Simulation summary

Experimentally, TbCu3Fe4O12 (Im-3) has a volume of 9.81 Å³/atom (300 K, diffraction). r²SCAN+U gives TbCu3Fe4O12 in Im-3 a volume per atom of 10.0 Å3/atom.
PBE gives CsGdO2 in P63/mmc a volume per atom of 19.4 Å3/atom.
Experiment gives Hg3SbAsS3 (P21/c) a volume of 24.74 Å³/atom (diffraction). r²SCAN+rVV10 gives Hg3SbAsS3 in P3 a volume per atom of 26.0 Å3/atom.
r2SCAN gives FrScS2 in I-42d a volume per atom of 34.8 Å3/atom.
r²SCAN+D4 gives (PCl4)(SO3Cl) in R3 a volume per atom of 24.0 Å3/atom.
r2SCAN gives ScCrH4 in P4/mmm a volume per atom of 7.8 Å3/atom.
r2SCAN gives Y2Fe3S6 in C2/m a volume per atom of 20.1 Å3/atom.
r²SCAN+rVV10 gives Cs2Au2BrCl5 in Cmmm a volume per atom of 29.9 Å3/atom.
r²SCAN+U predicts that AgCoF4 in Cmmm has a volume per atom of 13.8 Å3/atom.
PBE gives Cs4PdAu4 in I4/mmm a volume per atom of 39.2 Å3/atom.
r2SCAN gives Cu2CrO4 in I41/amd a volume per atom of 10.6 Å3/atom.
r²SCAN+U gives CrTiF6 in Imma a volume per atom of 17.3 Å3/atom.
Measurements on Na2Se (Fm-3m) find a volume of 26.31 Å³/atom (diffraction). HSE06 predicts that antifluorite Na2Se has a volume per atom of 26.1 Å3/atom.
Experimentally, NaLaMgWO6 (C2/m) has a volume of 12.05 Å³/atom (diffraction). r2SCAN gives NaLaMgWO6 in C2/m a volume per atom of 12.0 Å3/atom.
r2SCAN gives LuMoO4(OH) in P21/c a volume per atom of 11.9 Å3/atom.
r2SCAN gives Zn2B2O5 in Imm2 a volume per atom of 10.3 Å3/atom.